{"formula": "tetragonal CaC2", "sg": "I4/mmm, no. 139", "xc": "DFT (r2SCAN)", "atomic volume [Å³ per atom]": 15.9, "experiment": "CaC2 (P-1): volume = 16.32 Å³/atom (diffraction)"}
{"formula": "tetragonal BaEu2PdO5", "sg": "P4/mbm, no. 127", "xc": "DFT (r2SCAN)", "Ba-site Vzz [×10²¹ V/m²]": -5.81, "EFG asymmetry parameter η at the Ba site": 0.24, "Ba quadrupolar coupling constant CQ (absolute value) [MHz]": 33.2, "Ba NQR frequency ν_NQR (highest line) [MHz]": 16.8}
{"formula": "monoclinic Tm(OH)2Br", "sg": "P21/m, no. 11", "xc": "r²SCAN+rVV10 shifted to the HSE06 gap", "remark": "4f levels left out", "absorption threshold for vertical transitions at α = 1 μm⁻¹ [eV]": 5.82, "computed absorption onset energy minus bandgap [eV]": 0.54, "absorption threshold for vertical transitions at α = 10 μm⁻¹ [eV]": 6.19, "absorption coefficient at 589 nm from direct transitions [per μm]": 0.00, "η_max of an ideal 0.5 μm thick solar cell (direct transitions only) [%]": 0.0}
{"formula": "orthorhombic V12CuGa3", "sg": "Pmmm, no. 47", "xc": "DFT (r2SCAN)", "average Bader volume per V atom [Å3]": 12.4, "average Bader volume per Cu atom [Å3]": 16.2, "average Bader volume per Ga atom [Å3]": 17.6}
{"formula": "tetragonal MnPd2Ag", "sg": "P4/mmm, no. 123", "xc": "DFT (r2SCAN)", "volume scaling exponent of the magnetic moment": 0.35, "bulk modulus (K) [GPa]": 136}
{"formula": "monoclinic Rb3SiPo3", "sg": "C2/m, no. 12", "xc": "r²SCAN+rVV10", "atomic volume [Å³ per atom]": 42.5}
{"formula": "monoclinic Pd2PtAu8", "sg": "C2/m, no. 12", "xc": "DFT (r2SCAN)", "mean atoms-in-molecules (AIM) charge on Pd [e]": 0.08, "mean atoms-in-molecules (AIM) charge on Pt [e]": -0.10, "mean atoms-in-molecules (AIM) charge on Au [e]": -0.01}
{"formula": "orthorhombic TaNiRhIr", "sg": "Pmmm, no. 47", "xc": "DFT (r2SCAN)", "volume-normalised absorption cross-section of a small spherical particle in water over 400–700 nm [μm²/μm³]": 6.6, "volume-normalised absorption cross-section of a small spherical particle in water over 700–1350 nm [μm²/μm³]": 2.7}
{"formula": "monoclinic Ni13Ga5", "sg": "C2/m, no. 12", "xc": "DFT (r2SCAN)", "mean atoms-in-molecules (AIM) charge on Ni [e]": -0.16, "mean atoms-in-molecules (AIM) charge on Ga [e]": 0.40}
{"formula": "monoclinic Ni3Cu2Al2", "sg": "C2/m, no. 12", "xc": "DFT (r2SCAN)", "incompressibility [GPa]": 172}
{"formula": "orthorhombic Ba2Pd2In", "sg": "Fdd2, no. 43", "xc": "DFT (r2SCAN)", "In 5p orbital occupancy per atom": 2.7, "In 5p-band center vs. EF (occupied states) [eV]": -1.75}
{"formula": "ZrIn2Al", "sg": "I-4m2", "xc": "DFT (r2SCAN)", "imaginary part of the dielectric constant due to interband transitions at 3 eV": 26, "imaginary part of the dielectric constant due to interband transitions at 5 eV": 9.8}
{"formula": "monoclinic Ca4Ni2RuC5", "sg": "C2/m, no. 12", "xc": "DFT (r2SCAN)", "modulus of rigidity (G) [GPa]": 30.7, "Young modulus [GPa]": 82.5, "Poisson coefficient": 0.34, "ρ_calc [g/cm³]": 3.78, "bulk modulus (K) [GPa]": 86.0, "universal anisotropy index A^U": 4.8}
{"formula": "trigonal La6Ag2Zn", "sg": "P-3m1, no. 164", "xc": "DFT (r2SCAN)", "La 5d orbital occupancy per atom": 2.4, "La 5d-band center vs. EF (occupied states) [eV]": -1.16, "La 4f orbital occupancy per atom": 0.1, "La 4f-band center vs. EF (occupied states) [eV]": -0.80, "Ag 4d orbital occupancy per atom": 9.7, "Ag 4d-band center vs. EF (occupied states) [eV]": -4.97}
{"formula": "Sn2Cl3F", "sg": "C2/m", "xc": "r²SCAN+rVV10 shifted to the HSE06 gap", "absorption threshold for vertical transitions at α = 1 μm⁻¹ [eV]": 3.53, "computed absorption onset energy minus bandgap [eV]": 0.27, "absorption threshold for vertical transitions at α = 10 μm⁻¹ [eV]": 4.07, "absorption coefficient at 589 nm from direct transitions [per μm]": 0.00, "η_max of an ideal 0.5 μm thick solar cell (direct transitions only) [%]": 1.1}
{"formula": "CsLi2LaI6", "sg": "R-3", "xc": "r²SCAN+rVV10", "dNN(Li–I) [angstrom]": 3.00, "dNN(La–I) [angstrom]": 3.16, "dNN(Cs–I) [angstrom]": 3.81}
{"formula": "cubic Hf3Ni3Sb4", "sg": "I-43d, no. 220", "xc": "DFT (r2SCAN)", "Hf 5d orbital occupancy per atom": 3.1, "occupied Hf 5d band center relative to the valence band maximum [eV]": -2.59, "Ni 3d orbital occupancy per atom": 8.9, "occupied Ni 3d band center relative to the valence band maximum [eV]": -2.19, "Sb 5s orbital occupancy per atom": 1.5, "occupied Sb 5s band center relative to the valence band maximum [eV]": -9.89}
{"formula": "Rh3CuIn2", "sg": "P4/mmm", "xc": "DFT (r2SCAN)", "In quadrupolar coupling constant CQ (absolute value) [MHz]": 21.0, "In NQR frequency ν_NQR (highest line) [MHz]": 3.50}
{"formula": "orthorhombic ScZr2In3", "sg": "Cmmm, no. 65", "xc": "DFT (r2SCAN)", "plasma energy ħω_p [eV]": 4.09, "rms electron group velocity at EF [×10⁵ m/s]": 5.25, "bulk resistivity × electron mean free path [×10⁻¹⁶ Ω m²]": 16.2, "lowest plasma frequency ωp [eV]": 3.37, "maximum Drude plasma frequency [eV]": 4.46, "ρ × λ (best axis) [×10⁻¹⁶ Ω m²]": 14.0}
{"formula": "monoclinic Ba3Mg7Ag4", "sg": "C2/m, no. 12", "xc": "DFT (r2SCAN)", "mean atoms-in-molecules (AIM) charge on Ba [e]": 1.09, "mean atoms-in-molecules (AIM) charge on Mg [e]": 0.86, "mean atoms-in-molecules (AIM) charge on Ag [e]": -2.33}
{"formula": "orthorhombic C8H6N2O4", "sg": "C2221, no. 20", "xc": "r²SCAN+rVV10", "N-site Vzz [×10²¹ V/m²]": -9.45, "EFG asymmetry parameter η at the N site": 0.85, "N quadrupolar coupling constant CQ (absolute value) [MHz]": 4.67, "N NQR frequency ν_NQR (highest line) [MHz]": 4.50}
{"formula": "trigonal (NH4)2CrF5·6H2O", "sg": "P-3c1, no. 165", "xc": "r²SCAN+U+rVV10", "m*_DOS (electrons) [m₀]": 13, "effective density of states in the conduction band at 300 K [cm⁻³]": 1.2e+21, "separation between the lowest conduction band and the next one of the same spin [eV]": 0.00, "E_CBM(opposite spin) − E_CBM [eV]": 0.40, "hole mass [m₀]": 15, "hole DOS effective mass [m₀]": 14}
{"formula": "Ba2Pt4Ga3Sb", "sg": "P-4m2", "xc": "DFT (r2SCAN)", "optical reflectivity R at 450 nm [%]": 47, "optical reflectivity R at 550 nm [%]": 62, "optical reflectivity R at 633 nm [%]": 65, "optical reflectivity R at 650 nm [%]": 65}
{"formula": "skutterudite LaOs4P12", "xc": "DFT (r2SCAN)", "real part of the dielectric constant at a wavelength of 633 nm": 22, "ε″(633 nm)": 5.5}